First-principles data

With SOGGA, we obtain for Li2MgTiO4(100) surface (space group I-4m2) (10.1 Å thick film) an E_vac − E_CBM of 3.58 eV.
With LDA+U, we obtain for a Mn(Ag) center in Ag2TiF6 (space group P-31m) (1 out of 6) a net magnetic moment of the simulation cell (spin only) of 4.082 μB and a maximum site-projected spin moment of 4.676 μB.
With HSE12s, we obtain for Sc2Ir6B(111) surface (space group Fm-3m) (13.8 Å thick film) (remark: doubtful: it includes the strain energy of another functional's geometry) a surface energy of 2.77 J/m².
With HSE06 hybrid DFT, we obtain for Fe7InN2 (space group Fm-3m) a net magnetization of 1.82 μB per atom.
Calculations on In2GaAlTe4(100) surface (space group I-42m) (12.4 Å thick film) with DFT (PBEsol) yield a surface energy of 0.21 J/m².
With DD-RSH-CAM, we obtain for a Ga(Al) center in InAl2AsSb2 (space group Imm2) (1 out of 18) a calculated largest Eg near the Fermi energy of 1.398 eV and a calculated E_LUMO − E_HOMO of 1.398 eV.
With WC, we obtain for Rb4OBr2(100) surface (space group I4/mmm) (8.1 Å thick film) an ionization potential (IP) of 2.30 eV.
Calculations on Si7C (space group I-42m) with DD-RSH-CAM yield a calculated largest Eg near the Fermi energy of 0.852 eV and a calculated E_LUMO − E_HOMO of 0.852 eV.
Calculations on the (100) surface of SrCuPtGe2 (space group I-4m2) (8.6 Å film) with DFT (PBEsol) yield a calculated Eg of 0.00 eV.
With DFT (PBEsol), we obtain for Re substituting for Ag in L12 Pt3Ag (space group Pm-3m) (1 in 8) an average DOS within approximately ±0.4 eV of the Fermi level of 0.914 states/eV per atom.
Calculations on a Ca(La) center in LaYO3 (space group Imma) (1 out of 6) with r2SCAN meta-GGA yield a net magnetic moment of the simulation cell (spin only) of 1 μB and a maximum site-projected spin moment of 0.565 μB.
With DFT (PBEsol), we obtain for a neutral Ge(Co) center (14-fold site) in FeCo5Ge3 (space group P6_3/mcm) (calculated in a cell of 36 atoms) an average DOS within approximately ±0.4 eV of the Fermi level of 1.034 states/eV per atom, a spin polarisation in the vicinity of the Fermi level of -23.53 % and a maximum site-projected spin moment of 2.501 μB.
Calculations on Cu2RhSe4(001) surface (space group P2/m) (17.1 Å thick film) with HSE06 hybrid DFT yield an average DOS within approximately ±0.2 eV of the Fermi level of 0.315 states/eV per atom.
Calculations on Bi substituting for Te (site 3 of 5) in Ge7S2Te5 (space group Cm) (1 in 15) with r2SCAN meta-GGA yield an a of 7.984 Å, a b lattice parameter of 4.045 Å, a c lattice constant of 23.30 Å, a ⟨d⟩ from the doped site to its 6 NNs of 3.020 Å and a change in average atomic volume of 1.328 %.
Calculations on ordered Hf1.75Ti0.25Ir (space group Cm) (two widely spaced dopants) with r2SCAN meta-GGA yield an average DOS within approximately ±0.4 eV of the Fermi level of 0.563 states/eV per atom.
Calculations on Sr2Ni2As2N(010) surface (space group C2/m) (4.0 Å thick film) with r2SCAN+rVV10 yield a work function Φ of 2.70 eV.
With DFT (PBEsol), we obtain for WRu2Zn(110) surface (space group Fm-3m) (8.6 Å thick film) a work function Φ of 4.89 eV.
Calculations on the (001) surface of CaMgS2 (space group Cmcm) (13.7 Å film) with PBEsol+D3(BJ) (remark: doubtful: it includes the strain energy of another functional's geometry) yield a surface energy of 0.62 J/m².
Calculations on the (001) surface of K2Ag2GeS4 (space group Fddd) (5.2 Å film) with HSE06 hybrid DFT yield an ionization potential (IP) of 5.70 eV.
With HSE06 hybrid DFT, we obtain for Sc2Ru3In (space group Cmmm) (remark: doubtful: it includes the strain energy of another functional's geometry) an E_form of -0.53 eV/atom.
Experiment gives W (Im-3m) a Poisson's ratio of 0.28 (polycrystal, 295 K), a longitudinal speed of sound of 5180 m/s (298 K, annealed), a transverse speed of sound of 2890 m/s (298 K, annealed) and a Debye temperature of 405 K (calorimetric, from specific heat at very low temperatures). Calculations on W with r2SCAN meta-GGA yield a Voigt-Reuss-Hill Poisson ratio ν_VRH of 0.289, an isotropic aggregate VP of 5.275 km/s, a transverse acoustic velocity vT in polycrystalline form of 2.871 km/s and a Debye characteristic temperature from elastic data of 379.1 K.
With r2SCAN+SOC, we obtain for half-Heusler CaAuBi(110) surface (4.8 Å thick film) an ionization potential (IP) of 3.36 eV.
With r2SCAN+rVV10, we obtain for an isolated sheet of VMn3Te8 (space group R-3m) (1 ML) an E_form of -0.33 eV/atom.
Calculations on Ba3Pb5Si4O16 (space group Pm) with SCAN+rVV10 (remark: doubtful: it includes the strain energy of another functional's geometry) yield an E_form of -2.57 eV/atom.